First-principles data

orthorhombic In5GaP4Sb2 (Pmm2), under biaxial strain of +1.6% in the (010) plane, other dimensions fixed; HSE06; calculated band gap 0.31 eV
orthorhombic YAuSnS3 (yttrium gold tin sulfide) (Cmcm), +1.5% (001) biaxial strain; HSE06; calculated band gap 1.51 eV
cubic YVO3 (yttrium vanadium oxide) (Pm-3m); r²SCAN; calculated band gap 0.00 eV [experiment: YVO3 (orthorhombic perovskite, G-type spin and C-type orbital order, Pnma): band gap 1.5 eV (single crystal, 10 K, reflectivity with Kramers-Kronig analysis)]
cubic Cu6PbWSe8 (copper lead tungsten selenide) (F-43m); HSE06; calculated band gap 0.15 eV
orthorhombic Ag2CuAsS4 (Fmm2); HSE06; calculated band gap 1.10 eV
tetragonal VCrPt6 intermetallic (P4/mmm); BEEF-vdW; calculated band gap 0.00 eV
Mg2HgZnS4 (I-42m), +2.25% shear strain between [100] and [001]; r2SCANh; calculated band gap 2.76 eV
monoclinic CuCPS (Cm); sX-LDA; calculated band gap 0.28 eV
triclinic Cd2Zn3Te2O3 (P1), lattice parameters set to Mg2Zn3Te2O3 values; DD-r2SCANH; calculated band gap 1.12 eV
r-boron nitride (R3m), P = 1.5 GPa; non-SCC DFTB+LJ (tight binding); calculated band gap 3.96 eV [experiment: BN (3-layer polytype, R3m) at ambient pressure: optical gap 5.95 eV (8 K, micro-photoluminescence)]
ZrVS3Se (Pm), +1.5% uniaxial strain along [010]; HSE06 (remark: doubtful); calculated band gap 0.29 eV
Pu2C3-type diyttrium tricarbide, -3% [110] uniaxial strain, lateral dimensions fixed; mBEEF; calculated band gap 0.00 eV [experiment: unstrained Y2C3 (I-43d): band gap 0 eV (a metal, no gap)]
orthorhombic LaCo2P (lanthanum cobalt phosphide) (Cmmm), ferromagnetic (100) planes stacked antiferromagnetically; r²SCAN; calculated band gap 0.00 eV
FeCo15Ni4 (P4/mmm), at 2.5 GPa; r²SCAN; calculated band gap 0.00 eV
rhombohedral CaInCl3 (calcium indium chloride) (R3m); DD-RSH-CAM; calculated band gap 6.04 eV
triclinic ordered AuAl0.5Ga0.5S0.5Se1.5 (P1), lattice parameters set to Ag2AlGaSSe3 values; GW (G₀W₀@r2SCAN); calculated band gap 2.40 eV
trigonal ordered MoS0.2Se0.8Te (P3m1); HSE06; calculated band gap 0.00 eV
orthorhombic LiUFe4Sb4 (lithium uranium iron antimonide) (Cmmm); TASK; calculated band gap 0.00 eV
triclinic C16H4F6P2Te2 (P-1); HSE06+D3; calculated band gap 1.71 eV
magnesium metasilicate post-perovskite (Cmcm), under uniaxial strain of -1.2% in the [100] direction; r²SCAN; calculated band gap 6.12 eV [experiment: unstrained MgSiO3 (enstatite, Pbca): band gap 8.8 eV (300 K, normal-incidence specular reflectance)]
orthorhombic CaNiSi2 (calcium nickel silicide) (Cmcm); r²SCAN; calculated band gap 0.00 eV
HgGeBi2 (I-42d), +1.6% uniaxial strain along [110]; HSE06; calculated band gap 0.00 eV
triclinic C16H12N8Se2 (P-1), P = 4.5 GPa; SCAN0; calculated band gap 3.52 eV
rhombohedral Li2CaMgCl6 (lithium calcium magnesium chloride) (R3); PBEsol; calculated band gap 5.63 eV